Simulation summary

karelianite (O3V2), -0.75% biaxial strain in the (0001) plane by LDA => largest spin moment on one atom 0.822 μB; vs expt.: unstrained O3V2 (R-3c): ordered moment 1.2 μB (for V)
AlFeLa2O6 (I4/m) by LAK => largest spin moment on one atom 4.140 μB
F12Mg3NiRb4 (Cmmm) by PBE+U => largest spin moment on one atom 1.850 μB
LaO6V2Y (P4/mmm) by PBE (remark: not the ground state; doubtful) => largest spin moment on one atom 0.859 μB
HgMnTe2 (P-4m2) by HSE06 (remark: not the ground state) => largest spin moment on one atom 4.490 μB
NiAs-type MnSe (P63/mmc), -1% uniaxial strain along [1-100] by PBE => largest spin moment on one atom 4.042 μB, energy relative to the unstrained cell 0.495 meV/atom, uniaxial stress, positive in tension -0.714 GPa
NaCoZr2Cl11 (C2/m) by PBE => largest spin moment on one atom 2.494 μB, hole mass (harmonic mean over directions) 7.172 m_e
Li2MnNb3O8 (R3m) by PBEsol => largest spin moment on one atom 3.926 μB
Ruddlesden-Popper Sr3Fe2O6 (I4/mmm), -2.4% biaxial strain in the (110) plane by PBE => largest spin moment on one atom 3.441 μB, energy relative to the unstrained cell 12.70 meV/atom, mean in-plane stress, positive in tension -6.092 GPa
BiNiY (F-43m), on the lattice of YPdBi by vdW-DF2 => largest spin moment on one atom 0.000 μB
CdNiO2 (R-3m) by PBE => largest spin moment on one atom 1.559 μB
Bi2MnTe4, 2D form by LDA (VWN) => largest spin moment on one atom 4.247 μB
Mn2NaO6Sc (I-42m) by r2SCAN (remark: not the ground state) => largest spin moment on one atom 2.756 μB
NiPd2Zn (P4/mmm) by r2SCAN (remark: doubtful) => largest spin moment on one atom 0.710 μB
FeKSe2 (C2/c), +1.5% biaxial strain in the (001) plane by r2SCAN => largest spin moment on one atom 3.231 μB; vs expt.: unstrained FeKSe2 (C2/c): ordered moment 3 μB (powder, for Fe, neutron diffraction)
CoCuOS (Cm) by PBEsol (remark: doubtful) => largest spin moment on one atom 2.158 μB
Fe2Na4O5Rb2 (P4_2/mnm) by r2SCAN => largest spin moment on one atom 3.450 μB
Co2Cs3F9Ni (Cm) by PBE+U => largest spin moment on one atom 2.780 μB
Al2Bi2O9V2 (Pbam) by PBE+U => largest spin moment on one atom 1.850 μB
Na4IrO4 (I4/m) by LDA => largest spin moment on one atom 1.578 μB
AsMnNaO4 (Pnma), +3.6% shear strain between [010] and [100] by PBE (remark: not the ground state) => largest spin moment on one atom 4.094 μB, energy relative to the unstrained cell 1.303 meV/atom, shear stress 0.849 GPa
CdMnCl4, sheet, +1.2% biaxial strain in its plane by PBE => largest spin moment on one atom 4.474 μB
CrLa2NiO6 (R-3) by PBE+U => largest spin moment on one atom 1.940 μB
H2NiO2 (P-3m1) by LDA => largest spin moment on one atom 1.558 μB; vs expt.: ordered moment 2 μB (beta, brucite type, powder, for Ni, neutron diffraction)